Computed values

When NaInS2 in P-3m1 is calculated with WC (remark: without LO-TO splitting), the maximum zone-center phonon frequency (no LO-TO splitting) is 281 1/cm. Experimentally, NaInS2 (rhombohedral layered, R-3m) has a highest zone-centre phonon of 293 cm⁻¹ (film, 300 K, Raman).